DFT results

Crystal  Space group  Case  Method  Remark  Result  experiment
Lu₂Si₂O₇  C2/m  +3.38% shear strain between [001] and [010]  DD-RSH-CAM+SOC  -  theoretical direct band gap 8.653 eV  unstrained Lu2Si2O7 (C2/m): optical gap 7.15 eV (10 K, exciton peak in synchrotron VUV luminescence excitation)
NbW₃S₄Se₄  P-6m2  -3% biaxial strain in the (0001) plane  r2SCAN+D3(BJ)  -  volume 18.6 Å³/atom  -
ScPtCoCu  Pmmm  -  PBEsol+SOC  -  magnetization M 0.16 μB per atom  -
CrPb  P2₁  -  r²SCAN  -  ρ 9.548 g/cm3; nearest-neighbor distance averaged over all atoms 2.896 Å; lattice parameter a 5.664 Å; b 5.607 Å; c-axis lattice parameter 5.678 Å; β (conventional cell) 90.00 degrees  -
KHCO₃  P-1  -  HSEsol  -  theoretical VBM–CBM gap 6.96 eV  -
BaCuO₂  Cmmm  +1.6% uniaxial strain along [010]  PBEsol  -  theoretical VBM–CBM gap 0.00 eV  -
Nb₃TeSe  Cmcm  -  LDA  doubtful: it includes the strain energy of another functional's geometry  E_f -0.47 eV/atom  -
Ti₄Mn₂Rh₄Au₂Al₃Ga  Fmm2  -  r2SCAN+SOC  -  near-Fermi-level density of states (DOS, window half-width ≈ 0.4 eV) 0.373 states/eV per atom  -
ZrSn2S2Se4  Cm  -  rev-vdW-DF2  -  E_f -0.71 eV/atom  -
NbCu3Al  Cmcm  -  LDA  -  near-Fermi-level density of states (DOS, window half-width ≈ 0.2 eV) 0.469 states/eV per atom  -
Hf4ZrS8Te2  C2/m  -  r2SCAN+D3(BJ)  -  lattice parameter a 22.31 Å; b 3.699 Å; c-axis lattice parameter 9.236 Å; ρ 5.886 g/cm3; nearest-neighbor distance averaged over all atoms 2.563 Å; β (conventional cell) 102.9 degrees  -
Mn₅Ni₆Al  Immm  -  r²SCAN  without LO-TO splitting  highest optical phonon frequency at Γ 318 cm⁻¹  -
In₂Se₅  Cc  -3% uniaxial strain along [100], other dimensions held  r2SCAN+D3(BJ)  -  theoretical direct band gap 1.631 eV  -
Zr3TeSeS4  -  sheet  HSE06@PBE  -  ionization potential 6.29 eV  -
MnCo4Te6  R-3  -3% biaxial strain in the (0001) plane  PET-OMat-S (machine-learned potential)  not the ground state  volume 19.3 Å³/atom  -
ZrSnS₂Se₂  P3m1  -1.2% biaxial strain in the (0001) plane  r2SCAN+D3(BJ)  -  theoretical VBM–CBM gap 0.75 eV  -